First-principles data

RhAs3 in Im-3 by revPBE -> E<sub>f</sub> -0.4 eV per atom
Bi2Fe4O9 in Pbam by r2SCAN+U -> E<sub>f</sub> -1.6 eV per atom
cesium tin iodide CsSnI<sub>3</sub> in Pnma by HSE06+D3 (remark: it relaxed far from the starting structure) -> E<sub>f</sub> -1.0 eV per atom
A15 V3Ge in Pm-3n by SCAN -> E<sub>f</sub> -0.4 eV per atom; vs observed: formation enthalpy = -141.2 kJ/mol, or -0.3659 eV/atom (cubic, 298 K)
Sc-Pd compound ScPd in Pm-3m by DFT (r2SCAN) -> E<sub>f</sub> -0.9 eV per atom; vs observed: formation enthalpy = -178.6 kJ/mol (powder, direct synthesis calorimetry)
α-NaFeO2-type KBiSe<sub>2</sub> by PBE+D3 -> E<sub>f</sub> -0.8 eV per atom
barium terbium niobium oxide Ba<sub>2</sub>TbNbO<sub>6</sub> in I4/m by HSE06+D3 -> E<sub>f</sub> -3.3 eV per atom
W-Al compound WAl<sub>4</sub> in Cm by r2SCANh -> E<sub>f</sub> -0.2 eV per atom
Nb<sub>2</sub>CAs MAX phase by r2SCANh -> E<sub>f</sub> -0.8 eV per atom
silver tungsten oxide Ag<sub>2</sub>WO<sub>4</sub> in Pnn2 by DFT (PBEsol) -> E<sub>f</sub> -1.3 eV per atom; vs observed: Ag2WO4 (phase not stated): formation enthalpy = -1.4298 eV/atom
rutile-type CoF<sub>2</sub> by BEEF-vdW -> E<sub>f</sub> -1.9 eV per atom; vs observed: formation enthalpy = -692 kJ/mol (single crystal, 298 K)
B20 FeSi by vdW-DF3-opt2 -> E<sub>f</sub> -0.5 eV per atom; vs observed: formation enthalpy = -80.3 kJ/mol (298 K)